DFT results

HSE06@PBE gives the (0001) facet of rh-indium oxide (film 7.3 angstroms in thickness) a theoretical min. direct gap of 3.052 eV. As measured, bulk In2O3 (cubic, Ia-3) has a band gap of 2.8 eV. MACE-MPA-0 (machine-learned potential) gives As2CrO6 [P-31m] a volume per atom of 11.0 Å^3/atom. r2SCAN+D3(BJ) gives gallium(II) sulfide [R3m] (remark: doubtful: it includes the strain energy of another functional's geometry) an E_f of -0.84 eV atom⁻¹. As measured, GaS (P63/mmc) has a formation enthalpy of -210 kJ/mol (298 K, thermochemical tables). GGA-PBE gives the (110) surface of SnGeO4 [I41md] (7.0 Å film) an average nearest-neighbour interatomic distance of 1.908 Å, a film thickness t from the outermost nuclear positions of 6.726 Å and a separation of the closest pair of atoms of 1.823 Å. r²SCAN gives a neutral barium-site vacancy in BaAgBi [P63/mmc] (pure-element reservoirs, 24-atom supercell) a defect formation energy of 4.14 eV. r²SCAN gives a two-dimensional (2D) nanosheet of MgSn2GeO4 (remark: doubtful) an IP of 5.57 eV. GGA-PBE gives a neutral gallium-site vacancy (site 2 of 2) in GaAlP2 [Cm] (32-atom simulation cell) (remark: doubtful: the moment doesn't fit the electron count, so bands are partly filled on this k-mesh) a total spin magnetic moment of the cell of 1.15 μ_B and a largest single-site spin moment (m_max) of 0.200 μ_B. GGA-PBE gives HfZrVN3 [P-3m1] an a of 3.163 Å and a c of 15.08 Å. LDA predicts that the (010) facet of CrMnAs2 [Pmc21] (film 6.1 angstroms in thickness) (remark: doubtful: it includes the strain energy of another functional's geometry) has an E_surf of 2.47 J/m^2. LDA gives a gallium-for-platinum substitution (site 2 of 3) in WMoPt3Al7 [P312] (16.7% Ga substitution) a near-Fermi-level density of states (DOS, window half-width ≈ 0.4 eV) of 0.487 states/eV per atom. rSCAN gives a (0001)-oriented slab of lanthanum (around 9 angstroms thick, outermost lanthanum swapped out for scandium) (remark: doubtful: the average over energy may be far from the value at the Fermi level itself, and can even change the other way) a near-Fermi-level density of states (DOS, window half-width ≈ 0.2 eV) of 3.094 states/eV per atom. revPBE gives the (110) surface of NiSiAs [F-43m] (5.9 Å film) (remark: doubtful: it includes the strain energy of another functional's geometry) an E_surf of 0.47 J/m^2. GGA-PBEsol predicts that the (11-20) surface of hexagonal FeTe [P63/mmc] (8.0 Å film) has a work function φ of 4.57 eV. In experiments on FeTe (P4/nmm), the work function is 4.43 eV (film, 10 layers, (001) face, UPS). MACE-MPA-0 (machine-learned potential) gives TiTa2Si6 [C222] a shear modulus (VRH average) of 149.0 GPa and a Hill-averaged Young's modulus of 365.4 GPa. GGA-PBEsol predicts that BaPCl [Cc] (remark: doubtful) has an electron effective mass m* of 0.51 mₑ. LDA gives WMoSTe3 [Pm] a hole eff. mass (directional harmonic avg.) of 2.447 mₑ.